According to GW (G₀W₀@r2SCAN), AlCuSTe in Cc, #9 (+3% biaxial strain in the (001) plane) has a computed lowest direct bandgap of 2.066 eV. According to HSE06 hybrid DFT, Cu2BeGeS4 in I-42m, #121 has a computed lowest direct bandgap of 1.798 eV and a harmonic average of the effective mass of holes over crystal directions of 0.484 m₀. According to DFT-LDA, AlGaInBN4 in I-4, #82 has a computed lowest direct bandgap of 1.995 eV. According to HSE06 hybrid DFT, anatase (TiO2) (+2% biaxial strain in the (100) plane, other dimensions held) has a computed lowest direct bandgap of 3.864 eV. Experimentally, unstrained TiO2 (anatase, I41/amd) has a smallest direct gap of 3.98 eV (experiment quoted from earlier work). According to CAM-B3LYP, HgCu2SiS4 in Pc, #7 (+3% shear strain between [001] and [010]) has a computed lowest direct bandgap of 4.764 eV. According to r2SCAN meta-GGA, PdKRbBr4 in Pmmm, #47 (at 1.5 GPa) has a computed lowest direct bandgap of 1.380 eV. At the HSE06 hybrid DFT level, ZrMgSiO5 in Cc, #9 shows a computed lowest direct bandgap of 6.117 eV. According to r2SCANh, Cd3Zn5S8 in P3m1 has a computed lowest direct bandgap of 2.464 eV. According to GW (G₀W₀@r2SCAN), Ag3H2F in I4/mmm has a computed lowest direct bandgap of 1.365 eV. According to HSE06 hybrid DFT, InK3Br4 in I4/mmm, #139 (+3.6% biaxial strain in the (001) plane, other dimensions held) has a computed lowest direct bandgap of 3.375 eV. According to HSE06 hybrid DFT, Sc2O2S in P-3m1 (-1.5% biaxial strain in the (0001) plane) has a computed lowest direct bandgap of 3.949 eV. At the r2SCAN meta-GGA level, VCdAgSO3 in P1, #1 shows a computed lowest direct bandgap of 2.211 eV. At the DFT (PBEsol) level, AlK3P2 in Ibam, #72 shows a computed lowest direct bandgap of 0.914 eV. According to MS0, Sc2SSe2 in Immm (+3% biaxial strain in the (001) plane) has a computed lowest direct bandgap of 1.796 eV. At the HSE06 hybrid DFT level, SnNa2GeBr6 in R3, #146 shows a computed lowest direct bandgap of 2.368 eV. According to HSE06 hybrid DFT, MgSe in P42/mnm, #136 has a computed lowest direct bandgap of 3.622 eV. Experiment gives MgSe (zincblende, F-43m) a band gap of 4.0 eV. At the HSE06+D3 level, TeAsBr in P3m1 (on the lattice of TeAsCl) shows a computed lowest direct bandgap of 1.355 eV. According to HSE06 hybrid DFT, ScAlN2 in I41/amd (-4.5% biaxial strain in the (110) plane, other dimensions held) has a computed lowest direct bandgap of 1.741 eV, an elastic strain energy of 89.44 meV atom⁻¹ and a mean in-plane normal stress in the tension-positive convention of -35.17 GPa. According to DFT (PBEsol), BaPb3S4 in Cmmm (-0.8% uniaxial strain along [010]) has a computed lowest direct bandgap of 0.710 eV. At the GW (G₀W₀@HSE06) level, GaIn3P2As2 in Amm2, #38 (+3.38% shear strain between [100] and [010]) shows a computed lowest direct bandgap of 0.915 eV. According to MS0, RbSc2F7 in Cmmm has a computed lowest direct bandgap of 6.644 eV. According to r2SCAN meta-GGA, Hf3SnO8 in Immm has a computed lowest direct bandgap of 3.413 eV. At the r2SCAN meta-GGA level, Sr2AuBi in Fm-3m shows a computed lowest direct bandgap of 0.773 eV. At the r2SCAN0 level, 9R-ZnS shows a computed lowest direct bandgap of 4.456 eV. Measurements on ZnS (zincblende, F-43m) find a band gap of 3.54 eV (300 K, direct). According to WC, α-NaFeO2-type HfSrN2 in R-3m, #166 (-1% biaxial strain in the (0001) plane) has a computed lowest direct bandgap of 0.812 eV. At the DD-RSH-CAM level, KN3 in R-3m (+6.75% shear strain between [1-100] and [11-20]) shows a computed lowest direct bandgap of 8.292 eV. According to B1WC, ordered GaSb0.4As0.6 in I-4m2, #119 has a computed lowest direct bandgap of 0.744 eV. In experiments on GaSb0.4As0.6 (alloy, F-43m), the band gap is 0.95 eV (298 K, E0 transition; flash-evaporated films and bulk samples, optical measurement). At the r2SCAN+SOC level, SrYAgTe3 in Cmcm shows a computed lowest direct bandgap of 1.188 eV. At the HSE06 hybrid DFT level, Cu2ThK2S4 in C2/m, #12 shows a computed lowest direct bandgap of 2.092 eV. In the lab, it shows a band gap of 2.17 eV (optical measurement). According to B3LYP, ZrHfPb2O6 in R3, #146 has a computed lowest direct bandgap of 5.251 eV. At the r2SCAN meta-GGA level, SrLi4Sb2 in R-3m, #166 shows a computed lowest direct bandgap of 1.945 eV. At the DD-r2SCANH level, ZrS2 in P63mc, #186 (+2.4% uniaxial strain along [0001]) shows a computed lowest direct bandgap of 2.663 eV.